- Al₂In₄P₃Sb₃ (Cm, No. 8): GGA-PBEsol G_H 27.52 GPa, Hill-averaged Young's modulus 71.04 GPa
- wurtzite ClCu: revPBE (remark: without LO-TO splitting) top zone-centre optical mode 220 cm-1 [experiment: ClCu (F-43m): highest zone-centre phonon 166 cm⁻¹ (4.2 K, inelastic neutron scattering)]
- Na2Zr2MnF14 (C2/m): r2SCAN meta-GGA theoretical lowest unoccupied minus highest occupied band energy on the Brillouin-zone sampling grid (can exceed the band gap, 0 if smaller than 0.1 eV) 0.00 eV
- InAlN2 (P-6m2): DFT-LDA heat of formation -0.62 eV/atom
- VO2 (I4/mmm), spins ferromagnetic: GGA-PBE theoretical VBM–CBM gap 0.00 eV [experiment: VO2 (monoclinic M1, P21/c): optical gap 0.6 eV]
- cubic CaZrO3 (Pm-3m): GGA-PBEsol effective mass of electrons 0.50 mₑ
- cubic H₂La: r2SCAN meta-GGA cell volume per atom 15.1 Å3/atom [experiment: volume 15.17 Å³/atom (diffraction)]
- CoCu (P6₃/mmc, No. 194), (0001)-plane biaxial strain: +1%: GGA-PBEsol a-axis length 2.488 Å, c-axis lattice parameter 8.287 Å, density ρ 9.160 g/cm³, average nearest-neighbour interatomic distance 2.488 Å, minimum first-shell distance around Cu 2.488 Å, maximum distance from Cu to its first-shell neighbors 2.521 Å
- glaserite-type K3NaSe2O8 (P-3m1), -1.5% uniaxial strain along [1-100]: GGA-PBEsol (remark: doubtful) reciprocal of the direction-averaged inverse hole effective mass 3.196 mₑ
- ordered W₀.₅Mo₁.₅N (Cm, No. 8), (001)-plane biaxial strain: -4.5%: PET-OMAD-S (machine-learned potential) cell volume per atom 11.4 Å3/atom
- Ba₂NiO₆V (P4/mmm, No. 123): r2SCAN meta-GGA theoretical VBM–CBM gap 0.00 eV
- In₄S₂SeTe (P3m1, No. 156): rVV10 (remark: doubtful) stiffness matrix element C44 9.70 GPa, VRH Poisson's ratio 0.298
- La2IrSn4 (Amm2), +2% biaxial strain in the (010) plane: GGA-PBE cell volume per atom 27.9 Å3/atom
- Fe₂GaSb (P2₁, No. 4): GGA-PBE magnetic moment 0.67 μ_B/atom
- InLiS (P4/mmm, No. 123): GGA-PBEsol density ρ 4.027 g/cm³, average nearest-neighbour interatomic distance 2.513 Å, a-axis length 3.494 Å, c-axis lattice parameter 5.197 Å, mean distance between the sulfur site and the 6 closest atoms 2.513 Å
- CoCu₂Sn (P4/mmm, No. 123): revTPSS magnetic moment 0.12 μ_B/atom